Formula; Space group; Theory; Remark; Result; measured
ordered Cd0.5Zn0.5Al2O4; Cm; PBEsol; -; formation energy -2.47 eV per atom; -
cubic sodium sulfide; -; PET-OMat-S (machine-learned potential); -; bulk modulus 30 GPa; bulk modulus 49.4 GPa (antifluorite, isothermal, literature value used as model input)
VMoN2; P-6m2; PBEsol; -; density of states within about 0.2 eV of the Fermi level 0.518 states/eV per atom; -
Fe; I4/mmm; MACE-MPA-0 (machine-learned potential); doubtful; volume 10.3 Å³ per atom; Fe (Im-3m): volume 11.78 Å³/atom (diffraction)